Simulation summary

hcp copper (P6_3/mmc), +2% biaxial strain in (0001), no Poisson relaxation / PBEsol / wavenumber of the lowest-lying optical phonon at the Brillouin zone centre (negative if imaginary): 110.0 cm⁻¹
GeSiCSn (P3m1), under uniaxial strain of +2.4% in the [0001] direction / MACE-MPA-0 (machine-learned potential) / energy difference ΔE with respect to the unstrained lattice: 4.303 meV per atom / tension-positive uniaxial stress: 2.937 GPa
Fe2PtPd (I4/mmm) / EAM (force field) / wavenumber of the lowest-lying optical phonon at the Brillouin zone centre (negative if imaginary): 105.0 cm⁻¹
HfZrTaO6 (P3m1) / PET-MAD-S 1.6 (machine-learned potential) / volume: 11 A^3/atom
HfSnN2F2 (P-4m2) / revPBE / hole conductivity effective mass (directional harmonic mean): 1.783 mₑ
Fe2AlB2 (Cmmm) / PBE / density of states within about 0.2 eV of the Fermi energy: 0.391 states/eV per atom / spin polarization around the Fermi energy: -5.64 % / maximum atom-resolved spin moment: 1.356 μ_B; vs measured: ordered moment = 1.3 μB (for Fe, at 8 K, by neutron diffraction, on a powder)
β-tridymite SiO2 (P63/mmc), +1.6% uniaxial strain along [0001] / RPBE / volume: 18 A^3/atom; vs measured: unstrained SiO2 (P63/mmc): volume = 15.23 Å³/atom (diffraction)
SrPbHf2O6 (Pmm2) / PBEsol / ΔHf: -3.0 eV per atom
W2Mo2GeSi7 (P4mm) / PET-OMat-S (machine-learned potential) / shear modulus (VRH average): 154.4 GPa / Young's modulus E in the Hill approximation: 369.0 GPa / second-order elastic constant C11: 359.5 GPa / second-order elastic constant C12: 129.9 GPa / second-order elastic constant C13: 98.46 GPa / second-order elastic constant C33: 444.9 GPa
ZrNb2TaSi8 (C222), (001) in-plane biaxial strain of +2.4% / PET-OMAD-S (machine-learned potential) / volume: 15 A^3/atom
SrMgBr4 (R-3m) / LDA (VWN) / hole conductivity effective mass (directional harmonic mean): 1.132 mₑ
NiPt (P-6m2), under uniaxial strain of +1.2% in the [0001] direction / PBEsol (remark: doubtful) / energy difference ΔE with respect to the unstrained lattice: 1.527 meV per atom
YScIn2N4 (Cm) / GW (G0W0 from PBEsol) / calculated band gap: 1.7 eV
Zn8S2Se3Te3 (Pm), -4.5% biaxial strain in the (001) plane / Stillinger-Weber (force field) / energy difference ΔE with respect to the unstrained lattice: 59.73 meV per atom / mean biaxial stress (tension positive): -9.172 GPa
Zn4SSeTe2 (P2/m) / PBE / crystallographic density Dx: 6.222 g cm⁻³ / mean nearest-neighbor separation: 2.694 Å / a: 6.676 Å / unit cell dimension b: 3.850 Å / c-axis length: 6.882 Å / interaxial angle β in the conventional cell: 108.7 degrees
Ta2Nb2WC5 (R-3m) / PET-MAD-S 1.6 (machine-learned potential) (remark: without LO-TO splitting) / highest-frequency Γ mode without LO–TO splitting: 627 cm⁻¹
ordered SnS0.5Se0.5, 2D sheet, +3.2% in-plane uniaxial strain perpendicular to the shortest lattice vector / PBE / conduction band minimum below the vacuum level: 3.4 eV
In2Al4N5Sb (P3m1) / rev-vdW-DF2 / volume: 15 A^3/atom
RhAg2Cu2Al5 (Cm), +1.5% shear strain between [001] and [010] / PBE / density of states within about 0.2 eV of the Fermi energy: 0.262 states/eV per atom / energy difference ΔE with respect to the unstrained lattice: 0.520 meV per atom / shearing stress (τ): 0.699 GPa
HfTa2C2Si (P3m1), +4.5% shear strain between [0001] and [1-100] / PET-OMat-S (machine-learned potential) / energy difference ΔE with respect to the unstrained lattice: 4.878 meV per atom / shearing stress (τ): 3.230 GPa
ScB3N4 (P-6m2) / PBE+D3(BJ) / crystallographic density Dx: 2.624 g cm⁻³ / mean nearest-neighbor separation: 1.645 Å / a: 2.849 Å / c-axis length: 12.01 Å / average nearest-neighbor distance at the 3-coordinate Sc site: 1.645 Å
VPt3S8 (P2/m), in the VPt3Se8 lattice / PBE+D3(BJ) / mean nearest-neighbor separation: 2.432 Å / average nearest-neighbor distance at the 3-coordinate S site: 2.437 Å
In3Al2Sb5 (C2) / PBE+D3(BJ) (remark: doubtful: it includes the strain energy of another functional's geometry) / ΔHf: -0.1 eV per atom
ordered Ga0.875Al0.125P (P3m1), (0001) in-plane biaxial strain of -2% / revPBE / volume: 21 A^3/atom
Fe6CoNi (Amm2), (001) in-plane biaxial strain of +0.5% / EAM (force field) / energy difference ΔE with respect to the unstrained lattice: 0.579 meV per atom / mean biaxial stress (tension positive): 1.580 GPa
Co3PdSi4 (R3) / GFN1-xTB (tight binding) (remark: without LO-TO splitting) / highest-frequency Γ mode without LO–TO splitting: 380 cm⁻¹
niobium mononitride (Fm-3m) / SevenNet-l3i5 (machine-learned potential) / ΔHf: -0.9 eV per atom; vs measured: NbN (phase not stated): formation enthalpy = -59 kcal/mol (298 K)
TlMn6VO12 (C2/m) / PBE+U / maximum atom-resolved spin moment: 3.960 μ_B
CoCu3 (Pmmm), (001) in-plane biaxial strain of +2% / PBEsol / density of states within about 0.2 eV of the Fermi energy: 0.905 states/eV per atom / ⟨vF⟩: 2.921 10⁵ m/s / spin polarization around the Fermi energy: -64.51 % / maximum atom-resolved spin moment: 1.486 μ_B / mean biaxial stress (tension positive): 6.293 GPa
SnSi5 (P3m1) / PBE / volume: 23 A^3/atom
Mg2HfGeO6 (R3) / PBE / volume: 11 A^3/atom
ordered MoS0.5Se1.5 (P-6m2), (0001) in-plane biaxial strain of +0.75% / PBE+D3(BJ) / hole conductivity effective mass (directional harmonic mean): 1.011 mₑ / energy difference ΔE with respect to the unstrained lattice: 1.485 meV per atom / mean biaxial stress (tension positive): 1.755 GPa